r2SCAN+SOC predicts that InGa4P2Sb3 (R3m) (at 4 GPa) has a density of states within about 0.2 eV of the Fermi level of 0.015 states/eV per atom.
optB88-vdW gives AlInZn3Se3S3 (#1) a computed band gap of 1.48 eV.
r²SCAN gives copper (Cu) ((110) biaxial strain, ε = +0.5%) a volume of 11.5 Å³ per atom. When unstrained Cu (Fm-3m) is measured, the volume is 11.60 Å³/atom (diffraction).
LDA gives Sc2Se (#164) (remark: doubtful: it includes the strain energy of another functional's geometry) a formation energy of -1.06 eV per atom.
PBEsol gives CuPtPSe2 (#36) a density of states within about 0.2 eV of the Fermi level of 0.128 states/eV per atom.
SevenNet-l3i5 (machine-learned potential) gives Sc3SeS2 (#63) a formation energy of -1.75 eV per atom.
HSE12 predicts that GeTiO4 (Cc) (+2% biaxial strain in the (100) plane) has a computed smallest direct gap of 6.829 eV.
PET-MAD-S 1.6 (machine-learned potential) gives Mo3ZrGe2 (#107) (remark: doubtful: it relaxed to a cell whose proportions differ from the given one's by over 8%) a volume of 16.5 Å³ per atom.
PBEsol predicts that AuKCsSb (#11) (under 2 GPa) (remark: doubtful) has a static dielectric constant of 12.0.
r²SCAN predicts that AlCsTe2 (#5) (remark: doubtful) has a lowest optical phonon at the zone centre (negative if imaginary) of 20.86 cm⁻¹, a mean electronic relative permittivity of 3.936 and a long-wavelength refractive index (mean over directions) of 1.984.
r²SCAN gives Ga5AlP6 (C222) a lowest optical phonon at the zone centre (negative if imaginary) of 103.4 cm⁻¹, a mean lattice thermal conductivity at 300 K of 57.29 W/(m K) and a mean lattice thermal conductivity at 300 K with a single isotope of each element of 59.29 W/(m K).
r²SCAN predicts that AlGa3N3P (#160) has a lattice constant a of 6.665 Å, a lattice constant c of 8.229 Å, a density of 4.865 g/cm³, a mean distance to the nearest neighbour of 1.998 Å, a shortest distance from Ga to its first shell of neighbours of 2.017 Å and a longest distance from Ga to its first shell of neighbours of 2.205 Å.
WC gives Cu4AgNb (#216) a density of states within about 0.2 eV of the Fermi level of 0.473 states/eV per atom.
r²SCAN gives Sn4SiGe3 (Cm) (-0.5% uniaxial strain along [001]) a longest distance from Sn to its first shell of neighbours of 2.847 Å and a mean transverse strain of 0.104 %.
mBEEF gives BiGaMg2O6 (#146) (remark: doubtful: the cell isn't fully relaxed) a computed smallest direct gap of 1.818 eV.
r²SCAN gives rock-salt TiN (Fm-3m) (+2.4% biaxial strain in the (111) plane, other dimensions held) a resistivity times mean free path, ρλ (in the basal plane) of 6.339 10⁻¹⁶ Ω m², a resistivity times mean free path, ρλ (along c) of 6.033 10⁻¹⁶ Ω m², an energy relative to the unstrained cell of 22.99 meV/atom and a mean in-plane stress, positive in tension of 15.39 GPa.